First-principles data

- La<sub>2</sub>MnCoSi<sub>6</sub> (lanthanum manganese cobalt silicide) (Amm2), -0.75% biaxial strain in the (001) plane: MACE-MPA-0 (machine-learned potential) volume 17 Å³ per atom
- Ba<sub>2</sub>Ni intermetallic (R-3m): hybrid DFT (HSE06) volume 44 Å³ per atom
- ZnPbSn2P3Sb (P1), -0.5% biaxial strain in the (100) plane: DFT-PBEsol volume 27 Å³ per atom
- barium aluminum tantalate (Fm-3m): PET-OMAD-S (machine-learned potential) volume 13 Å³ per atom
- HfSnO<sub>4</sub> (hafnium tin oxide) (P2<sub>1</sub>/m): DFT (LDA) volume 11 Å³ per atom
- GdIr<sub>3</sub>Pt<sub>2</sub> intermetallic (Cmmm): DFT-PBEsol volume 17 Å³ per atom
- Pt<sub>9</sub>Al<sub>2</sub>Ga intermetallic (P-3m1): hybrid DFT (HSE06) volume 15 Å³ per atom
- Sr4SnTe5 (R-3m): SOGGA volume 35 Å³ per atom
- MoTe2 (P-6m2): r2SCAN+rVV10 volume 27 Å³ per atom [observed: MoTe2 (P63/mmc): volume = 24.96 Å³/atom (diffraction)]
- ordered NbAs<sub>0.5</sub>P<sub>0.5</sub> (Pc): hybrid DFT (HSE06) volume 16 Å³ per atom
- TaNi2Al (Fm-3m): hybrid DFT (HSE06) volume 13 Å³ per atom
- Si2GeSn (Fmm2), +1.5% uniaxial strain along [001]: optB88-vdW volume 26 Å³ per atom